According to GFN1-xTB (tight binding), ordered Si0.25Ge0.75C (space group Amm2, #38) has a bulk modulus B of 164 GPa.
According to MACE-MPA-0 (machine-learned potential), InZrSb2 (space group Amm2, #38) has a bulk modulus B of 67 GPa.
Experimentally, TiSnO3 (R-3) has a bulk modulus of 23 GPa (synchrotron powder diffraction in a diamond anvil cell to 19 GPa). At the r2SCAN+rVV10 level, tetragonal TiSnO3 shows a bulk modulus B of 85 GPa.
According to SevenNet-0+D3(BJ) (machine-learned potential), ordered Y2Si1.5Ge0.5O7 (space group P21, #4) has a bulk modulus B of 144 GPa.
According to PET-OMAD-S (machine-learned potential), Ga2InBP4 (space group Pm, #6) has a bulk modulus B of 86 GPa.
According to PET-OMat-S (machine-learned potential), Ti6CoCu (space group I4/mmm) has a bulk modulus B of 119 GPa.
According to EAM (force field), Ni7Pd4Fe (space group P2/m, #10) has a bulk modulus B of 149 GPa.
At the PET-MAD-S 1.6 (machine-learned potential) level, Sc2VAsO8 (space group I-4m2) shows a bulk modulus B of 155 GPa.
According to PBEsol, Sn2IrRhBa (space group P4/nmm, #129) has a bulk modulus B of 103 GPa.
According to PET-OMat-S (machine-learned potential), Al4Co4Rh2Ru2TiTa3 (space group Fmm2, #42) has a bulk modulus B of 201 GPa.
At the PBEsol level, HgSbAs (space group P3m1) shows a bulk modulus B of 43 GPa.
According to PBEsol, ZrPdSi (space group P-62m) has a bulk modulus B of 175 GPa.
According to PBEsol, GaInSe3 (space group Cc, #9) has a bulk modulus B of 29 GPa.
At the MACE-MPA-0 (machine-learned potential) level, Cu4ZnCdGe2S4Te4 (space group P1) shows a bulk modulus B of 50 GPa.
At the PBEsol level, Mg3Rh2NiIn3 (space group P-62m) shows a bulk modulus B of 99 GPa.
When Ni2SiO4 (Fd-3m) is measured, the bulk modulus is 226 GPa (spinel, single crystal, 298 K, adiabatic). According to MACE-MPA-0 (machine-learned potential), Ni2SiO4 (space group Fd-3m) has a bulk modulus B of 250 GPa.